HSE06 run on enargite-type copper selenophosphate, B dopant on a Cu site (site 2 of 2), with 16.7% boron (remark: doubtful) finished: computed maximum gap around the Fermi energy = 0.808 eV; vs experimental value: undoped Cu3PSe4 (Pmn21): band gap = 1.35 eV (optical band gap)
PBEsol run on (010)-oriented Al2CuGaHf3Rh2 surface (Amm2, #38), slab thickness = 12.4 Å finished: workfunction = 4.21 eV
MACE-MPA-0 (machine-learned potential) run on CaGeO9Sn3 (C2, #5) finished: bulk modulus K = 88 GPa
PBEsol run on ordered Ge0.5Si3Sn0.5C3 (Cm, #8), neutral vacancy on the Si sublattice (VSi) (site 4 of 6), 42-site supercell finished: DOS within ~0.4 eV of E_F = 0.187 states/eV per atom
r²SCAN run on Mo3Si4Ti2 (P21/c, #14) finished: unit-cell edge length a = 6.560 Å, lattice constant b = 6.633 Å, unit-cell edge length c = 6.420 Å, D_calc = 6.242 g/cc, mean NN distance = 2.474 Å, β angle of the conventional unit cell = 109.2 deg
r²SCAN run on CaO4Se (Cmce, #64), O-site N (NO) (site 1 of 3), 1 of 16 replaced finished: substitution energy = 4.75 eV
HSE06 run on AgCuZr (P-6m2, #187), Zr-site Nb (NbZr), 1 of 12 replaced (remark: doubtful) finished: substitution energy = 0.50 eV
BEEF-vdW run on ordered HfS1.6Se0.4 (P3m1, #156) finished: computed maximum gap around the Fermi energy = 0.695 eV, computed occupied-unoccupied gap = 0.695 eV; vs experimental value: HfS1.6Se0.4 (alloy, P-3m1): band gap = 1.73 eV (300 K, optical absorption edge)
PBEsol run on AgBaSn6 (P4/mmm, #123) finished: DOS within ~0.4 eV of E_F = 0.427 states/eV per atom
r²SCAN run on HfPd5Cu2 (C2/m), neutral Pd vacancy (next to 4 Cu, 2 Hf and 6 Pd), 32-atom cell, from the pure elements finished: ΔE_f = 1.94 eV
HSE06 run on WRh8 (I4/mmm) (remark: doubtful: it includes the strain energy of another functional's geometry) finished: E_form = -0.20 eV per atom
SevenNet-0 (machine-learned potential) run on AgF5HSb (I4mm, #107) finished: V/N = 19.5 Å³/atom
PET-OMat-S (machine-learned potential) run on ordered Cs0.75Rb0.25Se3 (P1, #1) finished: E_form = -0.55 eV per atom
PBEsol run on CN2NbZr2 (P-3m1, #164) (remark: without LO-TO splitting) finished: maximum zone-center phonon frequency (no LO-TO splitting) = 610 1/cm
TM run on Y2Sc6Sb7As (Imm2) (remark: doubtful: it includes the strain energy of another functional's geometry) finished: energy of mixing ΔE_mix (reference states: YSc3Sb4 and YSc3As4, both in space group Cmmm) = 10.44 meV per atom
LDA run on Hg2S6TeZn5 (R3m, #160), neutral vacancy on the Hg sublattice (VHg) (site 1 of 2), 42-atom simulation cell, with respect to the elemental phases (remark: doubtful: it includes the strain energy of another functional's geometry) finished: ΔE_f = 2.09 eV
r²SCAN run on (010)-oriented ordered In0.5Ga1.5NSb surface (Cm, #8), slab thickness = 5.7 Å finished: ionization potential = 5.11 eV
HSE06 run on Cd2SnZn2Te5 (Cm), neutral Zn-on-Cd antisite, 30-atom cell finished: computed maximum gap around the Fermi energy = 1.460 eV, computed occupied-unoccupied gap = 1.460 eV
mBEEF run on CGa6Ti10 (P-31m, #162) finished: DOS within ~0.4 eV of E_F = 0.871 states/eV per atom
r2SCAN+D3(BJ)-ATM run on ordered Mg0.5Zn0.5In2O4 (R3m, #160), neutral vacancy on the O sublattice (VO) (next to 3 In and 1 Zn), 28-atom simulation cell, with respect to the elemental phases finished: ΔE_f = 4.56 eV
BEEF-vdW run on Zr4Ta2SiC4 (C2/m) finished: DOS within ~0.4 eV of E_F = 0.340 states/eV per atom, energy of mixing ΔE_mix (reference states: Zr4Ta2C5 and Zr4Ta2Si5, both in space group C2/m) = 157.6 meV per atom
mTASK run on InPt5 (P-62m, #189), Pt-site Co (CoPt) (next to 3 In and 9 Pt), 20% Co substitution finished: DOS within ~0.4 eV of E_F = 0.679 states/eV per atom, spin polarization near the Fermi level = -34.76 %, M_tot per cell = 2.312 μ_B, max. atomic spin moment m_s = 2.242 μ_B
r²SCAN run on In4La5Sr (P4/mmm, #123), In-site Ga (GaIn) (site 2 of 2), 1 of 16 replaced finished: DOS within ~0.4 eV of E_F = 0.936 states/eV per atom
vdW-DF2 run on ordered Cd0.6Hg0.4Te (Cm, #8), Te-site Cl (ClTe) (next to 4 Cd), 1 of 15 replaced (remark: doubtful: it includes the strain energy of another functional's geometry) finished: substitution energy = -0.72 eV
HSE06 run on (010)-oriented Pd3Sb2 surface (Ibam, #72), slab thickness = 16.3 Å finished: computed band-gap energy = 0.00 eV
r²SCAN run on (100)-oriented SbZr2 surface (I4/mmm, #139), slab thickness = 6.1 Å finished: mean NN distance = 2.906 Å, film thickness (nucleus to nucleus) = 4.268 Å, minimum distance between any two atoms = 2.822 Å
HSE06 run on HgZn4SeTe4 (Cm), (010) surface, 6.4 Å film finished: mean NN distance = 2.562 Å, film thickness (nucleus to nucleus) = 5.025 Å, minimum distance between any two atoms = 2.407 Å
r²SCAN run on MnMoV2 (P4/mmm, #123), Mn-site Fe (Fe_Mn), 1 of 8 replaced finished: substitution energy = 0.21 eV
PBEsol run on (110)-oriented ordered Zr0.5Ti0.5Si2 surface (Pmma, #51), slab thickness = 7.6 Å finished: surface energy per unit area = 1.84 J m-2
HSE06 run on (010)-oriented Ag2HgS3SiTe surface (Cm, #8), slab thickness = 7.9 Å finished: ionization potential = 6.41 eV
PET-OMat-S (machine-learned potential) run on (100)-oriented Au3In2Pd surface (C2/m, #12), slab thickness = 12.0 Å finished: surface energy per unit area = 0.81 J m-2
r²SCAN run on Ge2LaLi (Pnma, #62), neutral vacancy on the La sublattice (VLa), 32-site supercell finished: average nearest-neighbor outward relaxation at the defect site = -0.025 Å, greatest distance moved by any host atom = 0.126 Å